{"compound": "CoTi4S8", "space_group": "#12", "method": "r2SCAN", "volume magnetization μ0M [T]": 0.074, "spin polarization at the Fermi level [%]": -30}
{"compound": "CaPd4Zn2", "space_group": "#69", "method": "r2SCAN", "L* value": 81, "a*": -2, "yellowness (b*)": 4, "C* (CIELAB color)": 5}
{"compound": "Sr13Ca2", "space_group": "#2", "method": "r2SCAN", "remark": "metallic, and in good metals electrons carry most of the heat", "ratio of bulk to shear moduli (K/G)": 2.33, "speed of sound (longitudinal) [km s⁻¹]": 2.80, "S-wave velocity VS [km s⁻¹]": 1.46, "Debye velocity [km s⁻¹]": 1.64, "T_Debye [K]": 128, "minimum lattice thermal conductivity [W m-1 K-1]": 0.22}
{"compound": "ZrPdAu2", "space_group": "#59", "method": "r2SCAN", "interband contribution to ε2 at 3 eV": 18, "interband contribution to ε2 at 5 eV": 11}
{"compound": "ZrTa2Co9", "space_group": "R-3m", "method": "r2SCAN", "ρλ along the worst axis [×10⁻¹⁶ Ω m²]": 16.7, "charge-current spin polarization Pj [%]": 26}
{"compound": "LaRuGeSi2", "space_group": "I4mm", "method": "r2SCAN", "average net Bader charge per La atom [e]": 1.53, "average net Bader charge per Ru atom [e]": -1.30, "average net Bader charge per Ge atom [e]": -0.58, "average net Bader charge per Si atom [e]": 0.18}
{"compound": "C20H22F4I2N4O2", "space_group": "#2", "method": "HSE06", "theoretical Eg [eV]": 4.13}
{"compound": "La3ScTe4", "space_group": "#65", "method": "HSE06", "theoretical Eg [eV]": 0.00}
{"compound": "FeCo4Pt", "space_group": "#191", "method": "r2SCAN", "volume scaling exponent of the magnetic moment": 0.50, "inverse volume compressibility [GPa]": 198}
{"compound": "LaSnTe3", "space_group": "#12", "method": "r2SCAN+rVV10", "C44 [GPa]": 1.5, "C55 [GPa]": 14.0, "C66 [GPa]": 20.6, "C15 [GPa]": -1.9, "C25 [GPa]": -0.6, "C35 [GPa]": 8.4}
{"compound": "Ca2Rh5GeSi2", "space_group": "P4/mbm", "method": "r2SCAN", "unscreened intraband plasma energy [eV]": 2.95, "minimum unscreened ħω_p over polarizations [eV]": 2.05, "lowest plasmon energy [eV]": 13.22, "Q_LSP (−ε′/ε″) at 633 nm": 0.01, "fraction of incident sunlight absorbed by an opaque specimen [%]": 46, "visible light transmission (VLT) through a 10 nm film [%]": 27}
{"compound": "La3GaBr3", "space_group": "Pm-3m", "method": "r2SCAN+rVV10", "interband contribution to ε2 at 3 eV": 3.8, "interband contribution to ε2 at 5 eV": 3.6}
{"compound": "Pt5Al2Ge", "space_group": "#55", "method": "r2SCAN", "minimum platinum–germanium bond distance d_min [angstrom]": 2.49, "minimum platinum–aluminum bond distance d_min [angstrom]": 2.56}
{"compound": "BaRuAs", "space_group": "P4/nmm", "method": "r2SCAN+rVV10", "avg. Im ε_inter for λ from 800 to 2500 nm": 16}
{"compound": "RbGeVSe3", "space_group": "P21/m", "method": "r2SCAN+rVV10", "magnetic moment at the V site [μ_B]": 1.86}
{"compound": "NH4(C2HO4)(C2H2O4)·2H2O", "space_group": "#2", "method": "HSE06", "theoretical minimum direct band gap [eV]": 4.98, "theoretical SOC-corrected band gap [eV]": 4.99, "experiment": "optical gap 4.01 eV"}